Simulation summary

| formula | space group | case | functional | remark | result | experimental value |
|---|---|---|---|---|---|---|
| Ti4HgPbC2 | P-6m2, no. 187 | - | PET-OMAD-S (machine-learned potential) | without LO-TO splitting | ω_max(Γ) 630 cm⁻¹ | - |
| MgZnO2 | Pmn2_1, no. 31 | neutral zinc interstitial, 32-atom cell, chemical potentials of the pure elements | MACE-MPA-0 (machine-learned potential) | - | formation energy 3.7 eV | - |
| clinopyroxene magnesium metagermanate | - | - | DFT (LDA) | - | calculated electronic band gap 2.4 eV | MgGeO3 (Pbca): optical gap = 5.68 eV (polycrystal, 295 K, diffuse reflectance) |
| Heusler ZrCu2Al (110) surface | - | slab thickness = 4.4 Å | DFT (LDA) | - | density of states within about 0.2 eV of the Fermi energy 0.761 states/eV per atom | - |
| strontium magnesium tetrafluoride (SrMgF4) | Cmc2_1, no. 36 | lithium substitutional on magnesium, 1 out of 4 | DFT (PBE) | - | lattice parameter along the a axis 3.975 Å; b-axis lattice constant 14.63 Å; c-axis lattice parameter 5.702 Å; mean distance between the dopant and its 6 nearest neighbours 2.055 Å; relative change in mean atomic volume -0.665 % | - |
| HfZr2N3 (100) surface | P2_1/m, no. 11 | slab thickness = 16.8 Å | DFT (PBE) | - | electron work function 3.8 eV | - |
| CuBiS2 | Pnma | (100) surface, 15.4 Å film | DFT (PBEsol) | - | specific surface energy 0.4 J/m2 | - |
| Sn4Se7S | P1, no. 1 | - | DFT (PBEsol) | - | reciprocal of the direction-averaged inverse hole effective mass 0.344 m_0; ΔH_mix relative to SnS2 (I-42d) and SnSe2 (I-42d) 1.041 meV/atom | - |
| TlTaS3 | Pnma | (010) surface, 5.3 Å film | DFT (PBE) | - | specific surface energy 0.3 J/m2 | - |
| NaLiTaNbO6 | R3, no. 146 | cobalt substitutional on lithium, 1 out of 4 | DFT (r2SCAN) | - | total magnetization of the cell 2 μ_B; largest on-site spin moment 2.057 μ_B | - |
| Ge5Si2C (11-20) surface | P3m1, no. 156 | slab thickness = 3.8 Å | DFT (LDA) | doubtful: it includes the strain energy of another functional's geometry | specific surface energy 0.6 J/m2 | - |
| SnSiO4 | I-4 | (100) surface, 7.9 Å film | HSE06@PBE | - | calculated minimum vertical band gap 4.902 eV | - |
| lithium hexafluoroplatinate(IV) (Li2PtF6) | P4_2/mnm, no. 136 | (001) face, slab thickness = 18.3 Å | DFT (PBEsol) | - | VBM depth below vacuum 6.9 eV | - |
| tungsten(IV) oxide (WO2) | R3m, no. 160 | atomically thin sheet, thickness of 2 layers | PBE+D3(BJ) | - | electron affinity χ 5.0 eV | - |
| InGa4AsP4 | I-4, no. 82 | - | GFN1-xTB (tight binding) | - | GH 35.63 GPa; VRH Young's modulus 91.39 GPa; elastic stiffness coefficient c11 109.7 GPa; elastic stiffness coefficient c12 46.15 GPa; elastic stiffness coefficient c13 53.75 GPa; elastic stiffness coefficient c33 103.1 GPa | - |
| LaCo2Ge2 | I4/mmm, no. 139 | gadolinium substitutional on lanthanum, 1 out of 5 | DFT (PBEsol) | - | ΔE_sub -0.1 eV | - |
| Li2TaNbO6 | R-3 | (11-20) surface, 10.3 Å film | HSE06@PBE | - | electron affinity χ 3.1 eV | - |
| BaCr2As2 (101) surface | I4/mmm, no. 139 | slab thickness = 3.8 Å | DFT (r2SCAN) | not the ground state | density of states within about 0.2 eV of the Fermi energy 0.242 states/eV per atom; DOS spin polarization near EF 99.87 %; largest on-site spin moment 3.384 μ_B | - |
| WSn2 | P6_222, no. 180 | - | DFT (LDA) | - | density 12.44 g/cm^3; mean nearest-neighbor separation 2.867 Å; lattice parameter along the a axis 5.139 Å; c-axis lattice parameter 7.379 Å; average distance from W to its 10 nearest neighbors 2.927 Å | - |
| TiTaAl4 | Amm2, no. 38 | - | DFT (PBEsol) | - | E_f -0.3 eV/atom | - |
| BiSbSe2Te | R3m, no. 160 | atomically thin sheet, 1 monolayer | DFT (LDA) | - | energy of cleavage 0.3 J/m2 | - |
| wurtzite copper monochloride (10-10) surface | - | slab thickness = 13.2 Å | DFT (PBE) | - | mean nearest-neighbor separation 2.294 Å; height difference between the highest and lowest nuclei in the film 11.28 Å; smallest interatomic separation 2.269 Å | - |
| Sn2PbCdZnSe5 | Cm, no. 8 | - | DFT (PBE) | - | E_f -0.4 eV/atom | - |
| RuNbO4 (100) surface | Cmmm, no. 65 | slab thickness = 9.7 Å | DFT (PBEsol) | - | density of states within about 0.2 eV of the Fermi energy 0.806 states/eV per atom | - |
| α-copper indium selenide (110) surface | - | slab thickness = 8.3 Å | PBEsol+D3 | - | calculated electronic band gap 0.6 eV | bulk CuInSe2 (chalcopyrite, I-42d): band gap = 1.02 eV (approximate) |
| Al4P3Sb | Amm2, no. 38 | neutral phosphorus vacancy (site 1 of 2), 32 atoms per supercell | LAK | - | calculated HOMO-LUMO gap 0.000 eV | - |
| In4AlGaP2As4 | P1, no. 1 | - | SevenNet-l3i5 (machine-learned potential) | - | volume per atom 27 Å³ per atom | - |
| Si3C2Ge | C222_1, no. 20 | - | PW91 | doubtful: it includes the strain energy of another functional's geometry | E_f 0.2 eV/atom | - |
| elemental iron (Fe) | Fm-3m, no. 225 | (111) face, slab thickness = 3.9 Å | DFT (PBEsol) | doubtful | specific surface energy 2.9 J/m2 | Fe (Im-3m): mean surface energy = 1.95 J/m² (in ultra high vacuum or helium) |
| TiMo3Al3 | R3, no. 146 | zirconium substitutional on titanium, 1 out of 5 | DFT (LDA) | - | density of states within about 0.4 eV of the Fermi energy 0.796 states/eV per atom | - |
| Ga3AsSb2 | P3m1, no. 156 | neutral arsenic vacancy, 24-atom cell, chemical potentials of the pure elements | PET-OMat-S (machine-learned potential) | - | formation energy 2.4 eV | - |
| Cs2SnGeCl6 | P4/mmm, no. 123 | - | DFT (PBEsol) | doubtful: the gap is so narrow that the bands may be inverted | CBM effective mass 0.12 m_0 | - |